{"compound": "chalcopyrite LiInSe2", "space_group": "I-42d", "system": "(101) surface", "method": "r²SCAN", "surface energy [J/m²]": 0.5}
{"compound": "β-manganese(IV) oxide", "space_group": "P4₂/mnm, tetragonal", "method": "r²SCAN", "calculated least direct gap [eV]": 1.07, "observed": "band gap = 0.26 eV (powder)"}
{"compound": "Mg₃HfCu₈", "space_group": "P3m1, trigonal", "system": "Hᵢ center", "method": "revTPSS", "change of the cell's net moment with one H atom added [μB]": 0.00}
{"compound": "zinc-blende InP", "space_group": "F-43m", "system": "Ca on In's site", "method": "r2SCAN+rVV10, against HSE06's band edges", "defect's acceptor level, above the valence-band top [eV]": 0.09, "defect's deepest level, from the nearer band edge [eV]": 0.09}
{"compound": "MgTi4N5", "space_group": "Immm", "system": "(010) surface", "method": "r²SCAN", "adsorption energy of whole H2 in r2SCAN [eV]": -0.08}
{"compound": "Pb₇Ni₈AlI₈O₄₈", "space_group": "P1, triclinic", "method": "HSE", "volume [Å³ per atom]": 13}
{"compound": "LaPt₅(112̄0) slab", "space_group": "P6/mmm, hexagonal", "method": "r²SCAN", "surface energy [J/m²]": 1.7}
{"compound": "Sr₄Mg₄ZnCo₃(PO₄)₈", "space_group": "P1, triclinic", "method": "r2SCAN+U", "remark": "the magnetic order is undecided", "largest atomic moment [μB]": 2.57, "magnetisation [T]": 0.06, "lead of parallel spins over the best other order [meV per magnetic atom]": -1}
{"compound": "Ti₆HgBi(211) slab", "space_group": "Pm3̄, cubic", "method": "r²SCAN", "work function [eV]": 3.7}
{"compound": "strontium oxyorthosilicate", "space_group": "P4/ncc, tetragonal", "method": "r²SCAN", "magnetic moment [μB per atom]": 0.0}
{"compound": "In4Sb3As", "space_group": "P-43m", "system": "Zn on In's site", "method": "a hydrogen-like model (on r2SCAN+rVV10's band mass)", "remark": "a hydrogen-like estimate", "defect's acceptor level, above the valence-band top [eV]": 0.02, "defect's deepest level, from the nearer band edge [eV]": 0.02}
{"compound": "SrLaGa₃O₇", "space_group": "Cmm2, orthorhombic", "method": "r²SCAN", "volume [Å³ per atom]": 14}